| formula | space group | case | measured | functional | result |
|---|---|---|---|---|---|
| rhombohedral Sr₂Cu₂SnSe₄ | #166 | - | - | DFT (r2SCAN) | mass density 5.51 g/cc; energy relative to the most stable decomposition products 93 meV/atom; cohesive energy of the solid 3.88 eV/atom |
| rhombohedral NiSi(OH)₆ | #146 | - | - | r2SCAN+U+rVV10 | V/N 6.8 Å3/atom |
| LiV2O5F | Cm | - | - | r2SCAN+U | gravimetric capacity from lithium released in the initial oxidation step 64 mAh/g; gravimetric lithium storage capacity in the initial reduction step 129 mAh/g |
| rhombohedral NaLuSe₂ | #166 | - | - | DFT (r2SCAN) | magnetic moment 0.00 μB/atom |
| rhombohedral NaVO₂ | #166 | - | NaVO2 (C2/m): ordered moment 0.98 μB (powder, for V) | r2SCAN+U+rVV10 | largest atomic magnetic moment 1.51 μ_B; magnetic polarization J 0.00 T |
| CdGaS2Cl | P3m1 | - | - | vdW-DF-cx | exfoliation energy normalised by in-plane area 19.2 meV/Å²; monolayer electron affinity 5.17 eV |
| monoclinic Li₂CrO₃ | #15 | - | - | r2SCAN+U | V/N 9.9 Å3/atom |
| orthorhombic CoO(OH) | #19 | metal: Li, role: cathode | - | DFT (r2SCAN) | average potential for lithium uptake down to 1.5 V 1.97 V; specific capacity for lithium down to 1.5 V 875 mAh/g; ΔV/V0 after Li uptake to a lower cutoff of 1.5 V 126 % |
| Hf2Se3S | P-3m1 | - | Hf2Se3S (alloy, P-3m1): band gap 1.35 eV (300 K, optical absorption edge) | hybrid DFT (HSE06) | calculated direct gap Eg^dir 1.36 eV |
| filled skutterudite YFe₄P₁₂ | - | - | bulk modulus 144 GPa (filled skutterudite) | DFT (r2SCAN) | bulk modulus K 166 GPa |
| orthorhombic SrCu₂GeS₄ | #40 | - | SrCu2GeS4 (P32): volume 20.81 Å³/atom (diffraction) | DFT (PBE) | V/N 21.3 Å3/atom |
| PCl4 | P21 | - | - | r2SCAN+D4 | calculated direct gap Eg^dir 2.50 eV |